- PtAg3 (P63/mmc, hexagonal): PET-OMAD-S (machine-learned potential) min. optical phonon freq. at Γ (imag. as negative) 72.91 cm-1
- YMg5 (P6/mmm, hexagonal): MACE-MPA-0 (machine-learned potential) E_f 0.02 eV per atom
- titanium orthosilicate (I-4, tetragonal), -1.5% isotropic strain within the (001) plane: MS-B86bl mean atomic volume 20.4 Å^3/atom
- A15 Mo3Pt (Pm-3n, cubic): DFT (r2SCAN) bulk elastic modulus 285 GPa
- Hf3SnO8 (I-42m, tetragonal), +3.6% isotropic strain within the (001) plane: DFT (r2SCAN) mean atomic volume 11.8 Å^3/atom
- rhombohedral Sb2Te3 (R-3m): vdW-DF2 (remark: without LO-TO splitting) ω_max(Γ) 147 cm-1; vs lab value: highest zone-centre phonon = 165 cm⁻¹ (rhombohedral, Raman spectroscopy)
- Cd3Zn4O7 (R3m, rhombohedral): hybrid DFT (HSE06) computed Eg (direct) 1.313 eV, hole effective mass (harmonic mean over directions) 0.886 m_e
- Ba5MgS6 (C2/m): hybrid DFT (HSE06) computed VBM–CBM gap 3.15 eV
- YScAg2S4 (Cmm2): DFT-PBEsol E_f -1.32 eV per atom
- GaPO4 (I-4): HSEsol computed Eg (direct) 6.958 eV; vs lab value: GaPO4 (P3121): band gap = 7.1 eV
- LaCo2Ga2B (P4/mmm, tetragonal): AM05 computed VBM–CBM gap 0.00 eV
- Hf3ZrCN3 (Pm-3m), +1.6% biaxial strain in the (110) plane, other dimensions held: DFT (r2SCAN) N(E) within ~0.2 eV of EF 0.278 states/eV per atom, E_strain 12.11 meV per atom, average in-plane stress (tensile positive) 9.757 GPa
- AgSn4 (I4/mmm): HISS mean atomic volume 24.9 Å^3/atom
- Ti3Cu (Pm-3n): EAM (force field) (remark: without LO-TO splitting) ω_max(Γ) 439 cm-1
- TaPt (Pmma, orthorhombic), -2% [001] uniaxial strain: MACE-MPA-0 (machine-learned potential) mean atomic volume 16.3 Å^3/atom
- TaAgAl (Imma, orthorhombic): EAM (force field) min. optical phonon freq. at Γ (imag. as negative) -68.27 cm-1
- Sc2Nb2SnGe (Imma, orthorhombic): rev-vdW-DF2 (remark: doubtful: it includes the strain energy of another functional's geometry) alloy formation enthalpy from the P4/nmm parent compounds ScNbGe and ScNbSn 23.69 meV per atom
- VPtGe (P21/m), +1.5% biaxial strain in the (100) plane: DFT-PBEsol computed VBM–CBM gap 0.00 eV
- Ruddlesden-Popper Sr3Fe2O6 (I4/mmm): PET-OMat-S (machine-learned potential) (remark: not the ground state; without LO-TO splitting) ω_max(Γ) 626 cm-1
- PbWF6 (Fm-3m, cubic): PET-MAD-S 1.6 (machine-learned potential) shear modulus (VRH average) 13.14 GPa, isotropic Young's modulus in the Voigt–Reuss–Hill (VRH) scheme 36.28 GPa, elastic tensor component C11 115.0 GPa, elastic tensor component C12 18.70 GPa, elastic tensor component C44 3.19 GPa, Poisson's ratio (Hill) 0.381
- Ir2CuAl (P4mm, tetragonal): PET-MAD-S 1.6 (machine-learned potential) E_f -0.23 eV per atom
- ScCo2Cd (C2/m, monoclinic): r2SCAN+rVV10 magnetic moment per atom 0.42 μ_B/atom
- Si2SnGe (Cc), -1% uniaxial strain along [001]: LAK mean atomic volume 24.7 Å^3/atom
- SiCO4 (P1, triclinic): N12 (remark: doubtful: it includes the strain energy of another functional's geometry) alloy formation enthalpy from the P1 parent compounds SiO2 and CO2 32.98 meV per atom